We ran r²SCAN0 on Mg₂CdZn₃Se₆ [P3m1] and found that its calculated direct band gap is 3.319 eV.
We ran PBEsol on SrCaMgPSb [Cmc2₁] (on the lattice of SrCaMgAsSb) and found that its calculated direct band gap is 0.994 eV.
We ran LDA on Sr₂ZnTe₂F₂ [P4̄m2] (+2.4% biaxial strain in the (100) plane) and found that its calculated direct band gap is 1.208 eV.
When wakefieldite (YVO₄) (+1% uniaxial strain along [001]) is calculated with TASK, the calculated direct band gap is 3.754 eV. Experimentally, unstrained YVO4 (I41/amd) has a band gap of 3.5 eV.
We ran DD-PBE0 on GeAsSe [Pnna] (-3% biaxial strain in the (001) plane) and found that its calculated direct band gap is 2.432 eV.
When half-Heusler HfCoBi [F-43m] is calculated with HSE06, the calculated direct band gap is 1.945 eV.
We ran CAM-B3LYP on ZnAlSbS [R3m] and found that its calculated direct band gap is 3.129 eV.
We ran HSE06 on scheelite-type BaMoO₄ [I4₁/a] (+1.5% biaxial strain in the (001) plane) and found that its calculated direct band gap is 5.550 eV. In the lab, unstrained BaMoO4 (I41/a) shows a band gap of 4.43 eV (Urbach fit of absorption edge).
We ran HSE06+D3(BJ) on GaSe [R3̄m] (on the lattice of GaS) and found that its calculated direct band gap is 2.609 eV. As measured, unstrained GaSe (hexagonal layered) has a smallest direct gap of 2.2 eV.
When LaScTa₂O₈ [C2] is calculated with HSE06, the calculated direct band gap is 5.452 eV.
We ran HSE06 on Ga₃BNAs₃ [Pmm2] and found that its calculated direct band gap is 0.158 eV.
We ran DD-RSH-CAM on CdTiTeO₆ [P312] and found that its calculated direct band gap is 5.710 eV.
We ran r²SCAN on InAl₂PAs₂ [Imm2] (at 2 GPa) and found that its calculated direct band gap is 2.168 eV.
When Cs₂GeP₂ [Ibam] (-1.2% biaxial strain in the (100) plane) is calculated with HSEsol+SOC, the calculated direct band gap is 2.365 eV, the ΔE vs. the undeformed cell is 1.789 meV per atom and the average in-plane stress (σxx + σyy)/2 (tensile > 0) is -0.729 GPa.
We ran DD-r²SCANH on RbLiZnO₂ [P3m1] (on the lattice of KLiZnO2) and found that its calculated direct band gap is 4.949 eV.
We ran SCAN0 on GaAlPAs [R3m] and found that its calculated direct band gap is 3.155 eV.
We ran HSE06 on Ga₃NAs₂ [I4̄m2] (+1.5% biaxial strain in the (001) plane) and found that its calculated direct band gap is 0.372 eV.
When wurtzite ZnTe [P63mc] (+5.4% shear strain between [1-100] and [11-20]) is calculated with DD-r²SCANH, the calculated direct band gap is 2.310 eV. Experiment gives ZnTe (P63mc) a band gap of 2.3 eV (nanostructure, micro-photoluminescence of single nanowires at room temperature).
We ran r²SCAN on GeSi₂ [C2/m] and found that its calculated direct band gap is 1.298 eV.
When MgAgCl₃ [P3̄1m] (-1.2% biaxial strain in the (11-20) plane) is calculated with HSEsol, the calculated direct band gap is 4.545 eV.
We ran r²SCAN on K₃InI₄ [I4/mmm] and found that its calculated direct band gap is 2.542 eV.
When Al₅P₃Sb₂ [R3m] (-4.5% biaxial strain in the (10-10) plane) is calculated with HSE06 (remark: doubtful: the gap is so narrow that the bands may be crossed or inverted), the calculated direct band gap is 0.679 eV.
We ran HSE06 on MgZn₃O₄ [P4̄m2] (on the lattice of CdZn3O4) and found that its calculated direct band gap is 2.686 eV. In experiments on Mg0.25Zn0.75O (alloy, wurtzite, P63mc), the band gap is 3.8 eV (film, 300 K, optical absorption).
When LuAgSSe [R3̄m] (-1.5% biaxial strain in the (11-20) plane) is calculated with PBEsol, the calculated direct band gap is 1.430 eV.